[WC] Al2 Co1 Ir1 (space group P4/mmm), +2% uniaxial strain along [110]: DOS within ~0.2 eV of EF = 0.314 states/eV per atom, mean Fermi velocity ⟨vF⟩ = 3.963 10⁵ m/s, spin polarisation near the Fermi level = 15.49 %, maximum local spin moment = 0.288 Bohr magnetons
[PBE+D3(BJ)] Mo1 Re1 S4 (space group P-6m2): DOS within ~0.2 eV of EF = 0.571 states/eV per atom
[MACE-MPA-0 (machine-learned potential)] WCo7 (space group Pmm2) (remark: without LO-TO splitting): highest phonon wavenumber at q = 0 (without LO–TO splitting) = 242 cm^-1
[PBEsol] orthorhombic perovskite CsCaI3: E_form = -1.81 eV per atom
[HSE06@PBE] vacancy-ordered double perovskite Cs2SnCl6 (space group Fm-3m): calculated VBM–CBM gap = 3.99 eV [expt.: band gap 3.9 eV (vacancy-ordered double perovskite)]
[r²SCAN] Hf1 Nb1 Si4 Ti2 (space group Pmmm), at 10 GPa: volume = 14.5 Å3/atom
[PBEsol] S2 W1, two-dimensional (2D) nanosheet: vacuum work function = 4.88 eV
[r²SCAN] MgHfO3 (space group P4mm): volume = 13.7 Å3/atom
[PET-OMAD-S (machine-learned potential)] fluorite-type ScH2, +1% biaxial strain in the (001) plane: strain energy per atom = 0.904 meV/atom, avg. in-plane stress (+ = tension) = 1.607 GPa
[vdW-DF2] CdI2-type MgI2, +2.4% biaxial strain in the (0001) plane (remark: without LO-TO splitting): highest phonon wavenumber at q = 0 (without LO–TO splitting) = 243 cm^-1
[r²SCAN] AuCu3-type ScIn3: volume = 22.7 Å3/atom [expt.: volume 22.18 Å³/atom (diffraction)]
[LAK] Ga2 In2 Se1 Te3 (space group Fmm2): volume = 33.2 Å3/atom
[PBE+D3(BJ)] La1 Lu1 O3 (space group P3m1): calculated VBM–CBM gap = 3.73 eV [expt.: La1 Lu1 O3 (perovskite, Pnma): optical gap 5.6 eV]
[PBE] C1 Nb2 Si1 (space group Pmmn), at 6 GPa: volume = 13.8 Å3/atom
[MACE-MPA-0+D3(BJ) (machine-learned potential)] Al3 Ga1 O6 (space group R-3), R-3 order with 50% unlike pairs: volume = 8.9 Å3/atom
[r²SCAN] In2TeS (space group Fmmm), +1.6% biaxial strain in the (001) plane, other dimensions held: strain energy per atom = 2.927 meV/atom, avg. in-plane stress (+ = tension) = 0.988 GPa